grumiplucite (Bi2HgS4) (C2/m): calculated and measured properties

Density: calculated: r²SCAN 6.75 g/cm³; r²SCAN+rVV10 6.99 g/cm³; r²SCAN+D4 6.93 g/cm³; HSE 6.673 g/cm³ | lab: 7 g/cm³ (grumiplucite, calculated from X-ray cell); 7.02 g/cm³ (grumiplucite, calculated from X-ray cell)
Band gap: calculated: HSE 1.76 eV; GGA-PBEsol 0.91 eV; r²SCAN50 4.17 eV; TPSS 1.49 eV; LMBJ 2.08 eV; RS-DDH 1.75 eV; r²SCAN+rVV10 1.29 eV; WC 1.26 eV; r²SCAN 1.50 eV; optB88-vdW 1.22 eV; HSE06 with spin-orbit coupling 1.35 eV; DD-RSH-CAM with spin-orbit coupling 1.43 eV; DD-r²SCANH with spin-orbit coupling 1.43 eV; r²SCAN+D4 1.38 eV | lab: 1.41 eV (powder, diffuse reflectance)
Volume: calculated: r²SCAN+rVV10 25.34 Å³/atom; HSE 26.55 Å³/atom; the RPA on the volume (on PBEsol's orbitals) 25.29 Å³/atom; GGA-PBEsol 24.8 Å³/atom; r²SCAN 26.24 Å³/atom; MACE-MPA-0 (machine-learned potential) 27.1 Å³/atom; r²SCAN+D4 25.57 Å³/atom; PET-OMat-S+D3(BJ) (machine-learned potential) 24.91 Å³/atom | lab: 25.32 Å³/atom (diffraction)